DFT results

YB2C (space group Pbam), N substituting for B (next to 1 B and 2 C), 1 in 16; DFT-PBEsol; near-Fermi-level density of states (DOS, window half-width ≈ 0.4 eV) 0.219 states/eV per atom
orthorhombic MgGeN2 (space group No. 33), Co-for-Ge substitution, doped with 25% cobalt; DFT-r2SCAN (remark: doubtful); theoretical largest energy gap near the Fermi level 0.806 eV; vs experimental value: MgGeN2 (Pna21): band gap 4.28 eV (film, optical transmittance)
Mn2Fe3Ni2(100) surface (space group No. 12), 14.8 Å thick film; PBEsol+DMFT (remark: not the ground state); highest long-lived on-site d-electron moment in the paramagnetic (PM) phase 2.321 μB; max. d-shell μ_inst 2.899 μB
BaIrAs2 (space group Cmcm); HSEsol; near-Fermi-level density of states (DOS, window half-width ≈ 0.2 eV) 0.299 states/eV per atom
Hf2ZrNbN4(11-20) surface (space group No. 187), 4.6 Å thick film; HISS (remark: doubtful: it includes the strain energy of another functional's geometry); γ_surf 2.60 J/m²
BaSr, slab cut parallel to the (001) plane, film thickness ~10 Å; DFT-HSE06 (remark: doubtful: this k-mesh is coarse for a metal); work function Φ 2.35 eV
SiBi3S6 (space group Cmc21), Sb substituting for Si, 1 in 4; MS-B86bl; near-Fermi-level density of states (DOS, window half-width ≈ 0.4 eV) 0.086 states/eV per atom
Ca3Au4Sn (space group No. 166); r2SCAN+SOC; near-Fermi-level density of states (DOS, window half-width ≈ 0.4 eV) 0.375 states/eV per atom
RhAl3 (space group No. 194), Ga-for-Al substitution (3-fold site), 1 out of 24; DFT-PBEsol; energy of substitution 0.31 eV
Au8Ga2Sb (space group No. 12); DFT-r2SCAN (remark: doubtful: it includes the strain energy of another functional's geometry); ΔHf -0.02 eV atom⁻¹
BaSrAgB2S6 (space group No. 8); WC; near-Fermi-level density of states (DOS, window half-width ≈ 0.4 eV) 0.145 states/eV per atom
InGa3P3Sb (space group No. 6); DFT-r2SCAN; a 7.031 angstrom; b 4.056 angstrom; cell length c 7.049 angstrom
BaMn3As3 (space group No. 176); DFT-PBEsol; a 8.658 angstrom; cell length c 4.075 angstrom; D_calc 6.614 g/cm³; mean nearest-neighbour distance 2.516 angstrom; shortest nearest-neighbor distance 2.387 angstrom
Sr2NiO3Cl, slab cut parallel to the (100) plane, roughly 8 Å in thickness, outermost Ni sites occupied by Co; HSE12; total magnetic moment per atom 0.36 Bohr magnetons per atom
PdNiF6 (space group R-3), (11-20) surface, 12.3 Å film; DFT-PBEsol; total magnetic moment per atom 0.25 Bohr magnetons per atom
Mg2Cd4Se3Te3 (space group No. 8), neutral Cd monovacancy (site 1 of 4), 36-atom simulation cell; DFT-r2SCAN; mean radial displacement of the defect's first coordination shell (positive outward) -0.114 angstrom; maximum host-atom displacement 0.289 angstrom
Ag4In5 (space group No. 12), Ga-for-In substitution (10-fold site), 1 out of 15; DFT-PBEsol; energy of substitution -0.04 eV
Ta2FeB2 (space group P4/mbm), neutral Ta-on-Fe antisite, 30-atom cell; DFT-PBEsol; near-Fermi-level density of states (DOS, window half-width ≈ 0.4 eV) 0.451 states/eV per atom; spin polarization near EF 29.38 %; total spin magnetic moment of the cell 7.513 μB; largest local magnetic moment (spin contribution) 1.522 μB
Y5Rh2Au (space group No. 69), In-for-Au substitution, 1 out of 4; r2SCAN+SOC; near-Fermi-level density of states (DOS, window half-width ≈ 0.4 eV) 0.821 states/eV per atom
RuNi5 (space group Pmmn), (010) surface, 11.2 Å film; DFT-PBEsol; γ_surf 2.53 J/m²
Ti2Ru3Sb2(11-20) surface (space group No. 160), 4.4 Å thick film; N12; valence band maximum below the vacuum level 3.83 eV
Ta4GaGeC2 (space group No. 38); DFT-PBEsol; mean atomic volume 14.0 Å³ per atom
HfCrN(100) surface (space group No. 129), 4.6 Å thick film; PBEsol+SOC (remark: doubtful); γ_surf 3.21 J/m²
Ir3Co (space group I4/mmm), (100) surface, 7.5 Å film; DFT-PBEsol; γ_surf 3.29 J/m²